DFT results

We ran PET-OMAD-S (machine-learned potential) on HfTi2VSi4 (Pmm2, orthorhombic) (remark: without LO-TO splitting) and found that its highest phonon wavenumber at q = 0 (without LO–TO splitting) is 414 cm⁻¹.
We ran DFT (LDA) on KNaSe (P4/nmm) (remark: without LO-TO splitting) and found that its highest phonon wavenumber at q = 0 (without LO–TO splitting) is 201 cm⁻¹.
When In3GaSe4 (I-42m, tetragonal) is calculated with DFT-PBEsol (remark: without LO-TO splitting), the highest phonon wavenumber at q = 0 (without LO–TO splitting) is 248 cm⁻¹.
We ran DFT (LDA) on Sn2GeSi (Pmm2) (+2% biaxial strain in the (001) plane) (remark: without LO-TO splitting) and found that its highest phonon wavenumber at q = 0 (without LO–TO splitting) is 332 cm⁻¹.
When Pb2NCl (R-3m) is calculated with DFT (LDA) (remark: without LO-TO splitting), the highest phonon wavenumber at q = 0 (without LO–TO splitting) is 358 cm⁻¹.
When elpasolite caesium lithium yttrium chloride (uniaxial strain ε = -1% along [110]) is calculated with DFT-PBEsol (remark: without LO-TO splitting), the highest phonon wavenumber at q = 0 (without LO–TO splitting) is 283 cm⁻¹.
We ran MACE-MPA-0 (machine-learned potential) on LaPdIn2 (Cmmm, orthorhombic) (remark: doubtful: it relaxed to a cell whose proportions differ from the given one's by over 8%; without LO-TO splitting) and found that its highest phonon wavenumber at q = 0 (without LO–TO splitting) is 177 cm⁻¹.
We ran PET-OMat-S (machine-learned potential) on CsCl-type cobalt monoaluminide ((001) biaxial strain, ε∥ = +2%, ε⊥ = 0) (remark: without LO-TO splitting) and found that its highest phonon wavenumber at q = 0 (without LO–TO splitting) is 302 cm⁻¹.
When LiAgCl2 (R-3m, rhombohedral) is calculated with DFT (LDA) (remark: without LO-TO splitting), the highest phonon wavenumber at q = 0 (without LO–TO splitting) is 305 cm⁻¹.
We ran DFT-PBE on SiGe (Imm2, orthorhombic) ((100) plane strained biaxially by -2.25%) (remark: without LO-TO splitting) and found that its highest phonon wavenumber at q = 0 (without LO–TO splitting) is 498 cm⁻¹. As measured, Si0.5Ge0.5 (diamond-type random alloy, Fd-3m) has a highest zone-centre phonon of 490 cm⁻¹ (film, 300 K, Raman scattering).
We ran rev-vdW-DF2 on B2 IrAl (Pm-3m) (remark: without LO-TO splitting) and found that its highest phonon wavenumber at q = 0 (without LO–TO splitting) is 283 cm⁻¹.
When LaTi2TaO8 (I-4m2, tetragonal) is calculated with MACE-MPA-0 (machine-learned potential) (remark: without LO-TO splitting), the highest phonon wavenumber at q = 0 (without LO–TO splitting) is 860 cm⁻¹.
We ran PBE+D3(BJ) on I-aurous bromide (I41/amd, tetragonal) ((110) biaxial strain, ε∥ = +2%, ε⊥ = 0) (remark: without LO-TO splitting) and found that its highest phonon wavenumber at q = 0 (without LO–TO splitting) is 231 cm⁻¹.
We ran MACE-MPA-0 (machine-learned potential) on MgSiAs2 (magnesium silicon arsenide) (R-3m, rhombohedral) (remark: without LO-TO splitting) and found that its highest phonon wavenumber at q = 0 (without LO–TO splitting) is 280 cm⁻¹.
When Al2AsSb (R3m) (-2% uniaxial strain along [11-20]) is calculated with DFT-r2SCAN (remark: without LO-TO splitting), the highest phonon wavenumber at q = 0 (without LO–TO splitting) is 364 cm⁻¹.
We ran DFT-PBEsol on monoclinic zinc tungsten oxide (remark: without LO-TO splitting) and found that its highest phonon wavenumber at q = 0 (without LO–TO splitting) is 879 cm⁻¹. Experimentally, it has a highest zone-centre phonon of 906.9 cm⁻¹ (wolframite, highest Raman-active mode (Ag); infrared modes not listed, Raman spectroscopy).
We ran DFT-PBE on hexagonal ferrous telluride (remark: without LO-TO splitting) and found that its highest phonon wavenumber at q = 0 (without LO–TO splitting) is 185 cm⁻¹.
When Si5C3 (P-43m, cubic) ((001) plane strained biaxially by +3%) is calculated with Tersoff (force field) (remark: without LO-TO splitting), the highest phonon wavenumber at q = 0 (without LO–TO splitting) is 1384 cm⁻¹.
We ran MS2 on a nanosheet of MoTe2 (molybdenum(IV) telluride) (remark: without LO-TO splitting) and found that its highest phonon wavenumber at q = 0 (without LO–TO splitting) is 300 cm⁻¹.
We ran PBE+D3(BJ) on Mo2S3Te (P3m1) (+1.5% uniaxial strain along [0001], other dimensions held) (remark: without LO-TO splitting) and found that its highest phonon wavenumber at q = 0 (without LO–TO splitting) is 451 cm⁻¹.
When Ca2ZnN2 (I4/mmm, tetragonal) (uniaxial strain ε = +1.2% along [110]) is calculated with DFT-PBE (remark: without LO-TO splitting), the highest phonon wavenumber at q = 0 (without LO–TO splitting) is 659 cm⁻¹.
When Ge2ZrNbO6 (Pmm2, orthorhombic) is calculated with SevenNet-l3i5 (machine-learned potential) (remark: without LO-TO splitting), the highest phonon wavenumber at q = 0 (without LO–TO splitting) is 625 cm⁻¹.
We ran DFT-PBEsol on Si2N2O (Cmc21) (-1% biaxial strain in the (100) plane) (remark: without LO-TO splitting) and found that its highest phonon wavenumber at q = 0 (without LO–TO splitting) is 1055 cm⁻¹.
When In3Te2S (P-3m1, trigonal) is calculated with MACE-MPA-0 (machine-learned potential) (remark: without LO-TO splitting), the highest phonon wavenumber at q = 0 (without LO–TO splitting) is 109 cm⁻¹.